RbYS2 (rubidium yttrium sulfide) in R-3m, rhombohedral by DFT (PBEsol) -> Voigt–Reuss–Hill shear modulus 28.79 GPa, Young's modulus (Voigt–Reuss–Hill average) 71.62 GPa, elastic modulus C11 90.17 GPa, elastic modulus C12 24.86 GPa, elastic modulus C13 26.40 GPa
B2 PdCu, uniaxial strain ∥ [110]: +2% by MEAM (force field) (remark: without LO-TO splitting) -> maximum zone-center phonon frequency (no LO-TO splitting) 181 cm-1
K2PdBr4 (potassium palladium bromide) in P4/mmm, tetragonal, uniaxial strain ∥ [001]: +2% by WC -> calculated E_gap 1.19 eV; vs measured: unstrained K2PdBr4 (P4/mmm): optical gap 1.82 eV (single crystal, 8 K, optical absorption)
RuAgCu2 intermetallic in P3m1, trigonal by r2SCAN meta-GGA -> formation energy 0.30 eV/atom
hexagonal WC, +3% biaxial strain in (0001), no Poisson relaxation by DFT (PBEsol) (remark: without LO-TO splitting) -> maximum zone-center phonon frequency (no LO-TO splitting) 571 cm-1
Mo3Al intermetallic in Immm, orthorhombic by LAK -> D(E) averaged from about 0.2 eV below to about 0.2 eV above EF 0.686 states/eV per atom, mean magnitude of the group velocity on the Fermi surface 4.028 10⁵ m/s
NaInSe2 (sodium indium selenide) in R-3m, rhombohedral by PET-OMAD-S (machine-learned potential) (remark: without LO-TO splitting) -> maximum zone-center phonon frequency (no LO-TO splitting) 199 cm-1
Be3HgS4 (beryllium mercury sulfide) in P-43m, cubic by DFT (PBEsol) -> signed birefringence (nε − nω) 0.000
InGa2P2As in P3m1, trigonal by DFT (PBEsol) -> B0 72 GPa
Mg4SnSi (magnesium tin silicide) in P4/mmm, tetragonal by PET-OMAD-S (machine-learned potential) -> speed of sound (shear waves, polycrystal) 3.163 km/s, Debye temperature ΘD from the average sound velocity 366.1 K; vs measured: Mg2Si0.5Sn0.5 (alloy, Fm-3m): Debye temperature 262 K (polycrystal, calorimetric, Sb-doped; from T3 term counting one oscillator per formula unit, low-temperature heat capacity)
CuAu-ordered AlGaAs2 in P-4m2, tetragonal by PET-OMAD-S (machine-learned potential) -> V/N 22.8 Å3/atom
NbSiAs in P4/nmm, tetragonal, biaxially strained by -2% in the (001) plane by DFT (PBEsol) (remark: doubtful) -> electrical resistivity at 300 K 30.7 uOhm cm; vs measured: unstrained NbSiAs (P4/nmm): resistivity 410 μΩ cm (300 K)